Computed values

Within B3PW91, ordered Si0.5Ge0.5 (P3m1, #156) is found to have a theoretical band-gap energy of 1.48 eV. Measurements on Si0.5Ge0.5 (alloy, amorphous) find an optical gap of 1.43 eV (film, hydrogenated a-Si,Ge:H, about 50 at.% Ge, magnetron sputtered, Tauc plot).
Sc2Mn2N3Cl3 (P-6m2, #187) was studied in DFT (PBE), where its average volume per atom equals 16.3 A^3/atom.
Within HSE06@PBE, BaSrHfZrO6 (F-43m, #216) is found to have a theoretical band-gap energy of 5.22 eV.
Within DFT (r2SCAN), monoclinic HfO2 (P21/c, #14) is found to have a volumetric mass density of 10.24 g cm⁻³, an average nearest-neighbour interatomic distance of 2.066 angstrom, a cell parameter a of 5.093 angstrom, a lattice parameter b of 5.159 angstrom, a unit-cell edge length c of 5.270 angstrom and a β (conventional cell) of 99.49 degrees. In experiments on it, the density is 10.108 g/cm³ (monoclinic, baddeleyite type, 298 K, X-ray density) and a = 5.116, b = 5.172, c = 5.295 Å (on the paper's own axes).
Within PET-MAD-S 1.6 (machine-learned potential), LaPd2As2 (I4/mmm, #139) ((001) plane strained biaxially by +3%) is found to have an average volume per atom of 20.1 A^3/atom.
Pb2TiSnO6 (I4mm, #107) (uniaxially strained by -2% along [100]) was studied in DFT (PBEsol), where its strain energy per atom equals 3.614 meV atom⁻¹ and its longitudinal stress in uniaxial tension (+) or compression (−) equals -4.320 GPa.
MoTaN2 (P63/mmc, #194) was studied in MACE-MPA-0 (machine-learned potential), where its polycrystalline shear modulus in the Voigt-Reuss-Hill approximation equals 169.2 GPa, its aggregate Young's modulus Y (VRH) equals 448.0 GPa, its C11 equals 661.9 GPa, its C12 equals 318.9 GPa, its C13 equals 271.5 GPa and its C33 equals 761.9 GPa.
Al2O3 (R3m, #160) ((0001) plane strained biaxially by +0.75%) was studied in SevenNet-l3i5 (machine-learned potential) (remark: without LO-TO splitting), where its highest Γ-point phonon frequency equals 785 cm-1. As measured, unstrained Al2O3 (corundum, R-3c) has a highest zone-centre phonon of 751 cm⁻¹ (ceramic, Raman backscattering).
LiIrZn2 (Fm-3m, #225) was studied in DFT (PBEsol), where its lowest optical phonon frequency at Γ (imaginary shown as negative) equals 170.2 cm-1.
ordered PtSn0.5Si0.5 (Pmc21, #26) was studied in DFT (PBEsol), where its DOS near EF (about ±0.2 eV) equals 0.246 states/eV per atom.
Within r²SCAN+D3(BJ), MoSTe (R3m, #160) ((0001) plane strained biaxially by -2.4%) is found to have a lowest optical phonon frequency at Γ (imaginary shown as negative) of 165.2 cm-1.
Within GW (G0W0 from LDA), ordered W0.5Mo0.5Te2 (P-6m2, #187) ((0001) plane strained biaxially by +3%) is found to have a theoretical band-gap energy of 0.77 eV.
Within PW91, PbTaCSn (P3m1, #156) is found to have a DOS near EF (about ±0.2 eV) of 0.608 states/eV per atom and an average Fermi velocity of 4.531 10⁵ m/s.
Within DFT-LDA, SnBiSbTe4 (I-4m2, #119) is found to have a formation energy of -0.06 eV atom⁻¹.
KSrCO3F (P-6m2, #187) (uniaxially strained by +3% along [0001]) was studied in DFT (r2SCAN), where its effective mass of electrons equals 0.61 m0.
PbGeS2 (Pmc21, #26) was studied in r²SCAN+rVV10, where its theoretical band-gap energy equals 1.35 eV.
L10 MnGa ((001) plane strained biaxially by +1%) was studied in DFT (PBEsol), where its DOS near EF (about ±0.2 eV) equals 0.466 states/eV per atom, its average Fermi velocity equals 5.158 10⁵ m/s, its spin polarisation of the electronic states near the Fermi level equals -29.46 %, its maximum spin magnetic moment on a single atom equals 2.372 Bohr magnetons, its strain energy per atom equals 1.771 meV atom⁻¹ and its average in-plane normal stress (+ tensile, − compressive) equals 2.142 GPa.
In2AlSb3 (I-4m2, #119) was studied in PET-OMat-S (machine-learned potential) (remark: without LO-TO splitting), where its highest Γ-point phonon frequency equals 293 cm-1.
Zr3V9Ge10 (Cm, #8) was studied in DFT (PBE), where its average volume per atom equals 15.3 A^3/atom.
Within rigid-ion Morse (force field), GeSi2O6 (C2, #5) is found to have an average volume per atom of 13.7 A^3/atom.
Within DFT (r2SCAN), ordered Zr0.5Ti0.5Cl4 (P2, #3) (+1.5% (001) biaxial strain, out-of-plane dimension fixed) (remark: doubtful) is found to have an effective mass of electrons of 5.89 m0.
Cd4ZnS3Se2 (R3m, #160) ((0001) plane strained biaxially by +1.6%) was studied in DFT (r2SCAN), where its effective mass of electrons equals 0.13 m0.
zinc-blende CdSe (F-43m) was studied in DFT-LDA, where its incompressibility equals 58 GPa. Experimentally, CdSe (wurtzite, P63mc) has a bulk modulus of 53 GPa.
K2NiF4-type Ba2SnO4 ((001) plane strained biaxially by -3.6%) was studied in rigid-ion Morse (force field), where its strain energy per atom equals 32.85 meV atom⁻¹ and its average in-plane normal stress (+ tensile, − compressive) equals -9.727 GPa.